Simulation summary

compound & space group & theory & remark & E_f [eV/atom] & measured \\
\hline
Ti6Mo2Cu3Ni & #107 & LDA & doubtful: it includes the strain energy of another functional's geometry & -0.1 & - \\
Ca2Pt3Au3Al4 & Cmmm & r2SCAN+D3(BJ)-ATM & - & -0.8 & - \\
MoWSe3Te & #156 & rVV10 & - & -0.4 & - \\
WNiPt3 & Cm & r²SCAN & - & -0.3 & - \\
NaO3 & P21 & optB86b-vdW & doubtful: it includes the strain energy of another functional's geometry & -0.7 & - \\
ordered Sn0.1Si0.9 & #44 & PET-OMAD-S (machine-learned potential) & - & 0.0 & - \\
Ge2BiInTe5 & Cm & LDA & - & -0.1 & - \\
In2Al2N3As & #8 & LAK & doubtful: it includes the strain energy of another functional's geometry & -0.5 & - \\
LaSe2Cl2 & #12 & rVV10 & - & -1.6 & - \\
BaCd2AgSi & #107 & r2SCAN+SOC & - & -0.3 & - \\
CsPO3 & #71 & HSE06 & - & -2.3 & CsPO3 (P21/c): formation enthalpy = -1241 kJ/mol (298.15 K, National Bureau of Standards evaluation) \\
ordered Sc0.5In0.5N & #166 & PBEsol & - & -0.9 & - \\
Ag3As & #221 & PET-OMAD-S (machine-learned potential) & - & 0.5 & - \\
K4Pt2Se3S & #5 & r²SCAN & - & -1.1 & - \\
Sr3Fe2PbO9 & #164 & PBEsol & doubtful: it relaxed to a cell whose proportions differ from the given one's by over 8% & -1.9 & - \\
VMnAl2 & #216 & RPA@PBEsol & doubtful: it includes the strain energy of another functional's geometry & -0.2 & - \\
KSnS3 & #2 & WC & - & -0.8 & - \\
RbCaSbBr6 & #149 & MACE-MPA-0+D3(BJ) (machine-learned potential) & - & -1.7 & - \\
WPd6Zn & #123 & MACE-MPA-0 (machine-learned potential) & - & -0.2 & - \\
Ca2Rh3As & R-3m & TPSS & doubtful: it includes the strain energy of another functional's geometry & -0.6 & - \\
LaIr2GeSi & #107 & AM05 & - & -0.9 & - \\
InNbF6 & #225 & HSE06 & - & -3.0 & - \\
TaSb2N3 & P4/mmm & RPA@r2SCAN & doubtful: it includes the strain energy of another functional's geometry & 0.7 & - \\
PNO & #145 & r²SCAN & - & -1.3 & PNO (alloy, I-42d): formation enthalpy = -371.7 kJ/mol (298 K, high-temperature solution calorimetry in sodium molybdate melt) \\